Computed values

mTASK run on calcium nickel nitride (CaNiN) [#123], ε = +1.6% along [001], all other strain components zero finished: average DOS within approximately ±0.2 eV of the Fermi level = 0.465 states/eV per atom, average electron speed at the Fermi level = 5.005 10⁵ m/s
SCAN run on AlB2-type manganese diboride [#191] (remark: not the ground state) finished: average DOS within approximately ±0.2 eV of the Fermi level = 0.437 states/eV per atom, average electron speed at the Fermi level = 3.802 10⁵ m/s, spin polarisation in the vicinity of the Fermi level = 37.03 %, largest local spin magnetic moment μ_spin = 2.808 μB; vs lab value: ordered moment = 2.6 μB (for Mn, 77 K)
r2SCAN+rVV10 run on CTe2 [Ibam], started as C2/c finished: computed E_gap = 0.35 eV
r²SCAN run on Fr9SbP2 [#71] finished: computed E_gap = 0.42 eV
LDA run on chlorotrifluoromethane (CClF3) [#36], under 3 GPa pressure finished: computed direct band gap = 6.528 eV
HSE06+D3 run on C7H9NO2S [#1] finished: atomic volume = 9.6 Å³/atom; vs lab value: volume = 10.14 Å³/atom (295 K, diffraction)
r²SCAN run on WCoGe [#62] finished: formation enthalpy = 0.07 eV atom⁻¹
LDA run on Ti5Se3S [#8] (remark: doubtful: it includes the strain energy of another functional's geometry) finished: formation enthalpy = -1.28 eV atom⁻¹